Simulation summary

compound; space group; case; theory; remark; result; observed
MoMn3Ni12 intermetallic; Im-3m; -; DFT (r2SCAN); -; "⟨γ⟩_Wulff 2.40 J/m^2; equilibrium crystal shape (ECS) flatness 1; degree of elongation of the equilibrium particle shape 1; Wulff crystal sphericity 0.96; ΔE_f (5 nm particle) 0.062 eV per atom"; -
orthorhombic Ca3Mn2O7; Cmc21; -; DFT (r2SCAN); -; frequency of the lowest Γ-point optical mode 120 cm⁻¹; -
Cu2Ga2TeSe3; C2; -; hybrid DFT (HSE06); -; "calculated minimum vertical gap between the valence and conduction bands 1.33 eV; calculated band-gap energy (incl. SOC) 1.23 eV"; -
scandium iridium carbide (Sc3IrC4); C2/m; (010) facet; DFT (r2SCAN); -; workfunction 1.99 eV; -
Nb48Si15P(010) surface; P1; -; DFT (r2SCAN); -; surface formation energy 2.55 J/m^2; -
YbCu4Ga8; I4/mmm; -; DFT (r2SCAN); -; "calculated density 8.30 g/cc; E_compound − E_competing phases 40 meV atom⁻¹; E_coh 3.31 eV per atom; N(E_F) 0.28 per eV per atom"; -
Nb2WMo intermetallic; Fm-3m; -; DFT (r2SCAN); -; magnetic moment 0.00 μB/atom; -
CuSbS3; R-3; -; DD-RSH-CAM with spin-orbit coupling; -; calculated DD-RSH-CAM direct–fundamental gap difference E_g,dir − E_g 0.06 eV; -
velikite (Cu2HgSnS4); -; -; r2SCANh; -; calculated energy band gap 0.59 eV; band gap 0.83 eV (powder, UV/Vis/NIR diffuse reflectance)
bismuth copper oxide (BiCu2O4); I41/a; (213) facet; DFT (r2SCAN); may be polar; surface formation energy 1.01 J/m^2; -
yttrium tetraboride; P4/mbm; N_{i}; DFT (r2SCAN); -; "single-atom nitrogen binding energy in the host -0.77 eV; excess volume of the cell with one added N atom over the pristine cell 8.5 Å³; change in the cell's net magnetic moment due to a single nitrogen interstitial 0.00 μ_B"; -
rubidium magnesium chloride (Rb4MgCl6); R-3c; -; TDDFT on the F centre (PBE0, in an embedded cluster); -; "mean F-center absorption energy (TDDFT) 2.57 eV; lowest F-center absorption energy (TDDFT) 2.29 eV; TD-DFT splitting of the F-centre absorption band 0.59 eV"; -
silica; Ibam; N_{O}; r2SCAN, against HSE06's band edges; -; "donor ionization energy 6.44 eV; depth of the deepest energy level introduced by nitrogen 3.64 eV; acceptor transition level relative to the valence band maximum 3.64 eV"; -
MnFeSi2; P21; (010) surface; RPBE; -; RPBE ΔE_ads(*N) 0.03 eV; -
PrBi2O4Cl; P4/mmm; against: CdTe; G0W0@r2SCAN; 4f levels left out; bandgap calculated with G0W0 2.59 eV; -
Ti3P-type Ta3Ge; -; -; DFT-PBEsol; -; magnetic moment 0.00 μB/atom; -